[GGA-PBEsol] B2 La4 N5 (space group C2/m), -0.8% strain applied along the [100] axis: mean atomic volume = 14.5 A^3/atom
[GGA-PBEsol] CrFePt2 (space group P4/mmm): mean atomic volume = 13.5 A^3/atom
[r²SCAN] PbAl2ZrO6 (space group I-42m), at 5 GPa: mean atomic volume = 10.1 A^3/atom
[GGA-PBEsol] Al1 Ga2 In1 O6 (space group Cm), +3% strain applied along the [010] axis: mean atomic volume = 11.2 A^3/atom
[GGA-PBEsol] Gd2 O8 Si1 W1 (space group I-4), under 8 GPa: mean atomic volume = 11.3 A^3/atom
[PET-OMAD-S (machine-learned potential)] Ge7 Si1 (space group Cm), under 2 GPa: mean atomic volume = 21.8 A^3/atom
[GGA-PBE] Al9 Pb3 V2 (space group P-3m1): mean atomic volume = 21.1 A^3/atom
[MACE-MPA-0 (machine-learned potential)] Nd2 O6 Ti1 Zn1 (space group P4/mmm): mean atomic volume = 12.2 A^3/atom
[GGA-PBE] layered hexagonal AlN: mean atomic volume = 9.9 A^3/atom [observed: AlN (P63mc): volume = 10.43 Å³/atom (diffraction)]
[MACE-MPA-0+D3(BJ) (machine-learned potential)] Cu1 Ga2 In1 O4 (space group P-6m2), (10-10)-plane biaxial strain: -1.6%: mean atomic volume = 11.9 A^3/atom
[r²SCAN] CdTe (space group I4/mmm): mean atomic volume = 28.2 A^3/atom [observed: CdTe (F-43m): volume = 34.01 Å³/atom (diffraction)]
[GGA-PBE] hcp Mg (space group P63/mmc): mean atomic volume = 22.8 A^3/atom [observed: volume = 23.79 Å³/atom (diffraction)]
[rev-vdW-DF2] cubic perovskite CsGeI3: mean atomic volume = 42.5 A^3/atom [observed: CsGeI3 (R3m): volume = 42.79 Å³/atom (293 K, diffraction)]
[r2SCAN+rVV10] rock-salt ScN (space group Fm-3m): mean atomic volume = 11.4 A^3/atom [observed: volume = 11.39 Å³/atom (diffraction)]
[MEAM (force field)] Mn1 Ni3 (space group P4/mmm): mean atomic volume = 11.3 A^3/atom [observed: Mn1 Ni3 (Pm-3m): volume = 11.60 Å³/atom (diffraction)]
[SevenNet-0 (machine-learned potential)] Bi4 Ca1 Mn2 Sr1 (space group P4mm) (remark: not the ground state): mean atomic volume = 29.0 A^3/atom
[GGA-PBEsol] chalcopyrite LiInS2 (space group I-42d): mean atomic volume = 22.4 A^3/atom [observed: LiInS2 (Pna21): volume = 22.43 Å³/atom (diffraction)]
[GGA-PBE] C2 Hf1 W1 (space group Fd-3m): mean atomic volume = 11.3 A^3/atom
[GGA-PBE] Hf2 Nb1 O8 Zr1 (space group R3m): mean atomic volume = 10.9 A^3/atom
[MACE-MPA-0 (machine-learned potential)] Co1 F4 Mn1 (space group Cmm2), -0.8% strain applied along the [010] axis: mean atomic volume = 13.2 A^3/atom
[GGA-PBE] Mn2IrSi2 (space group Pnnm): mean atomic volume = 13.6 A^3/atom
[PET-MAD-S 1.6+D3(BJ) (machine-learned potential)] B1 AgBr: mean atomic volume = 23.7 A^3/atom [observed: volume = 24.07 Å³/atom (diffraction)]
[PET-OMat-S (machine-learned potential)] Ge1 Ni4 Si3 (space group R3), (10-10)-plane biaxial strain: -3%: mean atomic volume = 11.7 A^3/atom
[MACE-MPA-0 (machine-learned potential)] Al7 Co1 W4 (space group Imm2): mean atomic volume = 14.6 A^3/atom
[GGA-PBE] rutile SnO2 (space group P4_2/mnm): mean atomic volume = 12.5 A^3/atom [observed: volume = 11.97 Å³/atom (diffraction)]
[GGA-PBEsol] Al2 As1 P1 (space group P3m1): mean atomic volume = 21.7 A^3/atom
[GGA-PBE] Ge1 P2 Sn1 (space group I-42d): mean atomic volume = 23.9 A^3/atom
[GGA-PBEsol] In3 P2 Sb1 (space group F222): mean atomic volume = 28.3 A^3/atom
[PET-OMat-S (machine-learned potential)] Au2 Cd1 Sn1 (space group F-43m): mean atomic volume = 21.2 A^3/atom
[PET-OMAD-S (machine-learned potential)] InGa3O6 (space group R3), +0.75% uniaxial strain along [0001]: mean atomic volume = 10.5 A^3/atom
[PET-OMAD-S (machine-learned potential)] KAu2BN2 (space group I4/mmm): mean atomic volume = 14.9 A^3/atom
[GFN1-xTB (tight binding)] Ga2Al2SbPAs2 (space group Fmm2): mean atomic volume = 23.4 A^3/atom